First-principles data

tetragonal CuLa2O6Th (P4/mmm, no. 123), temperature: 300; Boltzmann equation in PET-MAD, on a structure that the potential relaxed and DFT didn't; direction-averaged lattice thermal conductivity at 300 K from the phonon BTE with a machine-learning interatomic potential 4.47 W m-1 K-1; mean phonon thermal conductivity κph at 300 K for isotopically pure material (Boltzmann transport, machine-learned force field) 4.48 W m-1 K-1; mean frequency-normalised phonon linewidth at 300 K from MLIP-based Boltzmann transport 4.84 %; relative weight of the Wigner coherence term in κ_lat at 300 K (BTE with an ML interatomic potential) 14.57 %; four-phonon scattering fraction for heat-carrying phonons at 300 K (BTE, MLIP) 5.1 %; κ-weighted median phonon MFP (MLIP, BTE, 300 K) 6.9 nm
Cs2KGaS3 (C2/m), temperature: 300; Boltzmann equation in PET-MAD, on a structure that the potential relaxed and DFT didn't; direction-averaged lattice thermal conductivity at 300 K from the phonon BTE with a machine-learning interatomic potential 0.74 W m-1 K-1; lattice thermal conductivity along the most conductive direction at 300 K from the Boltzmann transport equation with a machine-learned potential 0.91 W m-1 K-1; lattice thermal conductivity along the least conductive direction at 300 K (BTE, machine-learned potential) 0.60 W m-1 K-1; κL,max/κL,min at 300 K (MLIP, BTE) 1.52; mean phonon thermal conductivity κph at 300 K for isotopically pure material (Boltzmann transport, machine-learned force field) 0.75 W m-1 K-1; mean frequency-normalised phonon linewidth at 300 K from MLIP-based Boltzmann transport 5.15 %
tetragonal GeTe2 (I41/acd, no. 142), temperature: 300; Boltzmann equation in PET-MAD, on a structure that the potential relaxed and DFT didn't; direction-averaged lattice thermal conductivity at 300 K from the phonon BTE with a machine-learning interatomic potential 0.31 W m-1 K-1; lattice thermal conductivity along the most conductive direction at 300 K from the Boltzmann transport equation with a machine-learned potential 0.37 W m-1 K-1; lattice thermal conductivity along the least conductive direction at 300 K (BTE, machine-learned potential) 0.28 W m-1 K-1; κL,max/κL,min at 300 K (MLIP, BTE) 1.31; mean phonon thermal conductivity κph at 300 K for isotopically pure material (Boltzmann transport, machine-learned force field) 0.31 W m-1 K-1; mean frequency-normalised phonon linewidth at 300 K from MLIP-based Boltzmann transport 1.88 %
rhombohedral Co4Cu13Mg6O26Sb3 (R3, no. 146), temperature: 300, grain: 50; Boltzmann equation in PET-MAD, on a structure that the potential relaxed and DFT didn't; direction-averaged lattice thermal conductivity at 300 K from the phonon BTE with a machine-learning interatomic potential 11.35 W m-1 K-1; lattice thermal conductivity along the most conductive direction at 300 K from the Boltzmann transport equation with a machine-learned potential 15.19 W m-1 K-1; lattice thermal conductivity along the least conductive direction at 300 K (BTE, machine-learned potential) 9.43 W m-1 K-1; κL,max/κL,min at 300 K (MLIP, BTE) 1.61; mean phonon thermal conductivity κph at 300 K for isotopically pure material (Boltzmann transport, machine-learned force field) 11.61 W m-1 K-1; mean frequency-normalised phonon linewidth at 300 K from MLIP-based Boltzmann transport 1.16 %
tetragonal GeHfO4 (I41/amd, no. 141), temperature: 300; Boltzmann equation in PET-MAD, on a structure that the potential relaxed and DFT didn't; direction-averaged lattice thermal conductivity at 300 K from the phonon BTE with a machine-learning interatomic potential 13.87 W m-1 K-1; lattice thermal conductivity along the most conductive direction at 300 K from the Boltzmann transport equation with a machine-learned potential 16.55 W m-1 K-1; lattice thermal conductivity along the least conductive direction at 300 K (BTE, machine-learned potential) 12.53 W m-1 K-1; κL,max/κL,min at 300 K (MLIP, BTE) 1.32; mean phonon thermal conductivity κph at 300 K for isotopically pure material (Boltzmann transport, machine-learned force field) 13.99 W m-1 K-1; mean frequency-normalised phonon linewidth at 300 K from MLIP-based Boltzmann transport 1.30 %
rhombohedral Au6NiO12Zn (R-3m, no. 166), temperature: 300, grain: 50; Boltzmann equation in PET-MAD, on a structure that the potential relaxed and DFT didn't; direction-averaged lattice thermal conductivity at 300 K from the phonon BTE with a machine-learning interatomic potential 20.57 W m-1 K-1; lattice thermal conductivity along the most conductive direction at 300 K from the Boltzmann transport equation with a machine-learned potential 20.67 W m-1 K-1; lattice thermal conductivity along the least conductive direction at 300 K (BTE, machine-learned potential) 20.51 W m-1 K-1; κL,max/κL,min at 300 K (MLIP, BTE) 1.01; mean phonon thermal conductivity κph at 300 K for isotopically pure material (Boltzmann transport, machine-learned force field) 20.67 W m-1 K-1; mean frequency-normalised phonon linewidth at 300 K from MLIP-based Boltzmann transport 0.84 %
tetragonal Ga4InN5 (I-4m2, no. 119), temperature: 300; Boltzmann equation in PET-MAD, on a structure that the potential relaxed and DFT didn't; direction-averaged lattice thermal conductivity at 300 K from the phonon BTE with a machine-learning interatomic potential 93.01 W m-1 K-1; lattice thermal conductivity along the most conductive direction at 300 K from the Boltzmann transport equation with a machine-learned potential 109.51 W m-1 K-1; lattice thermal conductivity along the least conductive direction at 300 K (BTE, machine-learned potential) 59.99 W m-1 K-1; κL,max/κL,min at 300 K (MLIP, BTE) 1.83; mean phonon thermal conductivity κph at 300 K for isotopically pure material (Boltzmann transport, machine-learned force field) 108.47 W m-1 K-1; mean frequency-normalised phonon linewidth at 300 K from MLIP-based Boltzmann transport 0.20 % [lab value: Ga4InN5 (alloy, P63mc): thermal conductivity = 4.7 W/(m K) (film, doped, 125 nm, along c, 295 K, time-domain thermoreflectance)]
monoclinic CF8Ni8O12Se3 (Pm, no. 6), temperature: 300; Boltzmann equation in PET-OMat, on a structure that the potential relaxed and DFT didn't; direction-averaged lattice thermal conductivity at 300 K from the phonon BTE with a machine-learning interatomic potential 4.16 W m-1 K-1; lattice thermal conductivity along the most conductive direction at 300 K from the Boltzmann transport equation with a machine-learned potential 4.59 W m-1 K-1; lattice thermal conductivity along the least conductive direction at 300 K (BTE, machine-learned potential) 3.80 W m-1 K-1; κL,max/κL,min at 300 K (MLIP, BTE) 1.21; mean phonon thermal conductivity κph at 300 K for isotopically pure material (Boltzmann transport, machine-learned force field) 4.19 W m-1 K-1; mean frequency-normalised phonon linewidth at 300 K from MLIP-based Boltzmann transport 1.87 %
orthorhombic AlO4V (Cmcm, no. 63), temperature: 300; Boltzmann equation in PET-OMAD, on a structure that the potential relaxed and DFT didn't; direction-averaged lattice thermal conductivity at 300 K from the phonon BTE with a machine-learning interatomic potential 21.73 W m-1 K-1; lattice thermal conductivity along the most conductive direction at 300 K from the Boltzmann transport equation with a machine-learned potential 23.89 W m-1 K-1; lattice thermal conductivity along the least conductive direction at 300 K (BTE, machine-learned potential) 19.66 W m-1 K-1; κL,max/κL,min at 300 K (MLIP, BTE) 1.22; mean phonon thermal conductivity κph at 300 K for isotopically pure material (Boltzmann transport, machine-learned force field) 21.76 W m-1 K-1; mean frequency-normalised phonon linewidth at 300 K from MLIP-based Boltzmann transport 0.97 %
Y2CTe (R-3m), temperature: 300; Boltzmann equation in PET-MAD, on a structure that the potential relaxed and DFT didn't; direction-averaged lattice thermal conductivity at 300 K from the phonon BTE with a machine-learning interatomic potential 6.28 W m-1 K-1; lattice thermal conductivity along the most conductive direction at 300 K from the Boltzmann transport equation with a machine-learned potential 8.26 W m-1 K-1; lattice thermal conductivity along the least conductive direction at 300 K (BTE, machine-learned potential) 5.29 W m-1 K-1; κL,max/κL,min at 300 K (MLIP, BTE) 1.56; mean phonon thermal conductivity κph at 300 K for isotopically pure material (Boltzmann transport, machine-learned force field) 6.43 W m-1 K-1; mean frequency-normalised phonon linewidth at 300 K from MLIP-based Boltzmann transport 2.00 %
cubic AsPtY (F-43m, no. 216), temperature: 300; Boltzmann equation in PET-MAD, on a structure that the potential relaxed and DFT didn't; direction-averaged lattice thermal conductivity at 300 K from the phonon BTE with a machine-learning interatomic potential 1.39 W m-1 K-1; lattice thermal conductivity along the most conductive direction at 300 K from the Boltzmann transport equation with a machine-learned potential 1.39 W m-1 K-1; lattice thermal conductivity along the least conductive direction at 300 K (BTE, machine-learned potential) 1.39 W m-1 K-1; κL,max/κL,min at 300 K (MLIP, BTE) 1.00; mean phonon thermal conductivity κph at 300 K for isotopically pure material (Boltzmann transport, machine-learned force field) 1.39 W m-1 K-1; mean frequency-normalised phonon linewidth at 300 K from MLIP-based Boltzmann transport 5.90 %
tetragonal BeO2Zn (P-4m2, no. 115), temperature: 300, grain: 20; Boltzmann equation in PET-MAD, on a structure that the potential relaxed and DFT didn't; direction-averaged lattice thermal conductivity at 300 K from the phonon BTE with a machine-learning interatomic potential 40.02 W m-1 K-1; lattice thermal conductivity along the most conductive direction at 300 K from the Boltzmann transport equation with a machine-learned potential 43.25 W m-1 K-1; lattice thermal conductivity along the least conductive direction at 300 K (BTE, machine-learned potential) 33.55 W m-1 K-1; κL,max/κL,min at 300 K (MLIP, BTE) 1.29; mean phonon thermal conductivity κph at 300 K for isotopically pure material (Boltzmann transport, machine-learned force field) 44.65 W m-1 K-1; mean frequency-normalised phonon linewidth at 300 K from MLIP-based Boltzmann transport 0.72 %